Computed values

DFT-LDA run on ScSeF in P63/mmc finished: stiffness matrix element C13 = 63.29 GPa, stiffness matrix element C33 = 185.9 GPa, stiffness matrix element C44 = 72.19 GPa, Poisson's ratio (Voigt–Reuss–Hill average) = 0.283, aggregate compressional wave velocity VP = 6.134 km/s, transverse elastic wave velocity in the polycrystal = 3.376 km/s
LAK run on RbSe3Br in R3m finished: E_form = -0.50 eV/atom
GGA-PBEsol run on Ti2NbSn in P4/mmm finished: calculated electronic band gap = 0.00 eV
GGA-PBEsol run on HP-bismuth oxide (remark: without LO-TO splitting) finished: highest-frequency Γ mode without LO–TO splitting = 539 cm-1
GGA-PBEsol run on Sc4Au3 in R-3m finished: electron-phonon resistivity at 300 K = 127.8 μΩ cm
r2SCAN meta-GGA run on Rh5Zn in P4/mmm, +1.6% (001) biaxial strain finished: lattice parameter a = 2.748 Å, c-axis lattice parameter = 10.97 Å, mass density = 11.62 g/cc, mean NN distance = 2.658 Å, d_min(Rh–first shell) = 2.636 Å, maximum first-shell bond length around rhodium = 2.748 Å
SG4 run on Sr2Ir3Ag in R-3m finished: E_form = -0.09 eV/atom
GGA-PBEsol run on Zr3V3SiAs2 in P-62m, using the Zr3Ti3SiAs2 cell parameters finished: net magnetization = 0.35 μB/atom
PET-MAD-S 1.6 (machine-learned potential) run on InGaAl3N5 in R3m finished: E_form = -1.06 eV/atom
GGA-PBEsol run on Ca2TlIO6 in R3 (remark: doubtful) finished: conduction-band effective mass = 1.45 m0
HISS run on SrMgPdSn2 in F222 finished: V/N = 24.9 Å^3/atom
PET-OMAD-S (machine-learned potential) run on AlB2-type scandium diboride finished: V/N = 9.8 Å^3/atom; vs experiment: volume = 10.08 Å³/atom (diffraction)